Task: estimate the DFT-LDA result for orthorhombic SnCdSSe in Pmc21 (lattice parameters set to SnGeSSe values).
Answer: average DOS within approximately ±0.4 eV of the Fermi level 0.197 states/eV per atom

Q: What does DFT (PBEsol) give for orthorhombic FePtNi2 in Pmm2?
A: The average DOS within approximately ±0.2 eV of the Fermi level is 0.959 states/eV per atom, the mean carrier speed at the Fermi energy is 2.684 10⁵ m/s, the electron spin polarization in an energy window around EF is -59.04 % and the largest local magnetic moment (spin contribution) is 2.842 μB.

Q: What does PBE+D3(BJ) give for In3GaTe2Se2 in P3m1 (-1.5% uniaxial strain along [1-100])?
A: The avg. transverse strain εT is 0.398 %.

Task: estimate the rev-vdW-DF2 result for trigonal Pt4S3Se5 in P3m1 (-1.2% (0001) biaxial strain).
Answer: volume 19.7 A^3/atom

Q: What does PBEsol+D3(BJ) give for rhombohedral InGaAl2O6 in R32 (R32 ordered phase, 100% dissimilar pairs) (remark: doubtful: it includes the strain energy of another functional's geometry)?
A: The E_f is -2.42 eV atom⁻¹.

Q: What does SevenNet-0+D3(BJ) (machine-learned potential) give for Sc6AlN7 in Immm?
A: The lowest zone-center optical phonon frequency (negative if imaginary) is -64.69 cm^-1.

Task: estimate the DFT (PBEsol) result for rock-salt ZrN in Fm-3m (+1.2% biaxial strain in the (001) plane).
Answer: average DOS within approximately ±0.2 eV of the Fermi level 0.334 states/eV per atom, mean carrier speed at the Fermi energy 10.08 10⁵ m/s, strain energy Es 6.494 meV per atom and mean in-plane normal stress in the tension-positive convention 7.334 GPa

Q: What does PBE+D3(BJ) give for trigonal Sn3S2Se4 in P3m1 (+0.75% uniaxial deformation along [1-100])?
A: The volume is 24.6 A^3/atom.

Q: What does DFT (PBE) give for trigonal Co4Ag3Al7 in P3m1?
A: The net magnetic moment μ is 0.23 μB/atom.

Task: estimate the SevenNet-0 (machine-learned potential) result for trigonal CdSiCS in P3m1 ([0001] axis strained by -1.5%, remaining dimensions unchanged).
Answer: lowest zone-center optical phonon frequency (negative if imaginary) 94.86 cm^-1

Q: What does PET-MAD-S 1.6 (machine-learned potential) give for hexagonal NaCdP in P63mc?
A: The E_f is -0.38 eV atom⁻¹.

Q: What does GFN1-xTB (tight binding) give for rhombohedral GaAlP2 in R3m?
A: The volume is 21.9 A^3/atom.

Task: estimate the PET-MAD-S 1.6 (machine-learned potential) result for rhombohedral In6GaAs7 in R3m.
Answer: modulus of rigidity (Hill average) 25.65 GPa, polycrystalline Young's modulus (Hill) 66.82 GPa, stiffness matrix element C11 95.64 GPa, stiffness matrix element C12 39.42 GPa, stiffness matrix element C13 32.43 GPa and stiffness matrix element C33 107.3 GPa

Task: estimate the DFT (PBE) result for rhombohedral YAlN2 in R3m.
Answer: lowest zone-center optical phonon frequency (negative if imaginary) 135.7 cm^-1, direction-averaged optical dielectric constant 6.448, n∞ (orientational average) 2.539 and ne − no -0.188

Task: estimate the TPSS result for cubic SrSnO3 in Pm-3m.
Answer: volume 13.7 A^3/atom
Measurements on SrSnO3 (Pnma) find a volume of 13.13 Å³/atom (diffraction).

Q: What does DFT (PBEsol) give for tetragonal scandium niobate in P-4m2?
A: The lowest zone-center optical phonon frequency (negative if imaginary) is -142.4 cm^-1.